We ran PBEsol+SOC on Co4AgIr in P4/mmm and found that its total magnetic moment per atom is 1.09 μ_B/atom.
We ran r2SCAN on KUCuS3 in Cmcm (+1.5% uniaxial strain along [001]) and found that its total magnetic moment per atom is 0.33 μ_B/atom.
When Fe5Pt4Ni4 in I4/m (at 4 GPa) is calculated with PBEsol, the total magnetic moment per atom is 1.34 μ_B/atom.
We ran r2SCAN on Ti2Ir2Co2MgGa in P-4m2 and found that its total magnetic moment per atom is 0.13 μ_B/atom.
When Co3Ni in R-3m ((0001) plane strained biaxially by -3%) is calculated with LDA, the total magnetic moment per atom is 1.28 μ_B/atom.
When VAu3 in Pm-3m (parallel (FM) spin order) is calculated with LDA, the total magnetic moment per atom is 0.82 μ_B/atom.
We ran MS2 on SnV2S5Te in P3m1 (with the lattice vectors of SnMo2S5Te) and found that its total magnetic moment per atom is 0.22 μ_B/atom.
We ran PBEsol on Fe3Ir3Co8 in Cmmm ([010] axis strained uniaxially by +1.5%) and found that its total magnetic moment per atom is 1.46 μ_B/atom.
When FeRuGa in Amm2 is calculated with PBEsol, the total magnetic moment per atom is 0.43 μ_B/atom.
When Ni2V2O7 in C2/c (with the lattice vectors of Zn2V2O7) is calculated with r2SCAN, the total magnetic moment per atom is 0.36 μ_B/atom.
When CdCr2SnO6 in R3 is calculated with PBEsol+U, the total magnetic moment per atom is 0.60 μ_B/atom.
Measurements on unstrained UAsTe (I4/mmm) find a saturation moment per atom of 0.43 μB (magnetization). When UAsTe in P4/nmm (+4.5% biaxial strain in the (001) plane) is calculated with LDA, the total magnetic moment per atom is 0.70 μ_B/atom.
We ran BEEF-vdW on Fe7Co3PdNi3 in P4mm and found that its total magnetic moment per atom is 1.83 μ_B/atom.
We ran r2SCAN on EuSrTi2O6 in I-42m (pressurized to 4 GPa) and found that its total magnetic moment per atom is 0.69 μ_B/atom.
When Fe6CoPt2Ni in P4mm (pressurized to 2.5 GPa) is calculated with PBEsol, the total magnetic moment per atom is 1.91 μ_B/atom.
When Ti2NbVO8 in P2/m is calculated with HSE06, the total magnetic moment per atom is 0.17 μ_B/atom.
We ran MVS on CoCu in P-3m1 (pressurized to 15 GPa) and found that its total magnetic moment per atom is 0.87 μ_B/atom.
When FeCoPtMn5 in Pmm2 is calculated with r2SCAN, the total magnetic moment per atom is 2.42 μ_B/atom.
We ran PBEsol+SOC on GdAgO2 in P6_3/mmc and found that its total magnetic moment per atom is 1.74 μ_B/atom.
When CsRbNiBr5 in Imm2 is calculated with PBEsol, the total magnetic moment per atom is 0.12 μ_B/atom.
When Mg6OsS6O2 in I4/mmm is calculated with r2SCAN, the total magnetic moment per atom is 0.13 μ_B/atom.
We ran rMS-RPBEl on FeH3 in Pm-3m and found that its total magnetic moment per atom is 0.16 μ_B/atom.
When NiAl2 in Fm-3m (with the lattice vectors of PdAl2) is calculated with r2SCAN, the total magnetic moment per atom is 0.00 μ_B/atom.
We ran PBEsol on Co5Al in P4/mmm and found that its total magnetic moment per atom is 1.15 μ_B/atom.